First-principles data

Nb2AsP(010) (space group Imm2), 8.5 Å thick film by GGA-PBE -> work function 4.56 eV
MgGeN2(11-20) (space group P3m1), 8.0 Å thick film by GGA-PBEsol -> mean distance to the nearest neighbour 1.856 Å, distance between the film's outermost nuclei 6.889 Å, shortest distance between two atoms 1.728 Å
BaSrPt2Sb6(110) (space group Amm2), 8.0 Å thick film by GGA-PBE (remark: doubtful) -> density of states within about 0.2 eV of the Fermi level 0.486 states/eV per atom
Ti2Ni2GeSi (space group Pmn21) by MACE-MPA-0 (machine-learned potential) -> volume 13.7 Å³/atom
InGaAsSb (space group R3m) by PET-MAD-S 1.6 (machine-learned potential) -> volume 28.6 Å³/atom
MgScGaO4 (space group R3m), (11-20) surface, 8.2 Å film by GGA-PBEsol -> electron affinity 2.68 eV
HgZnSSe (space group R3m) by Stillinger-Weber (force field) -> volume 24.0 Å³/atom
LiNbO3-type LiTaO3 by r²SCAN (remark: doubtful: it includes the strain energy of another functional's geometry) -> energy of formation -2.93 eV/atom; vs experimental value: formation enthalpy -1416 kJ/mol (rhombohedral, powder, 298 K, oxide melt solution calorimetry with thermochemical cycle)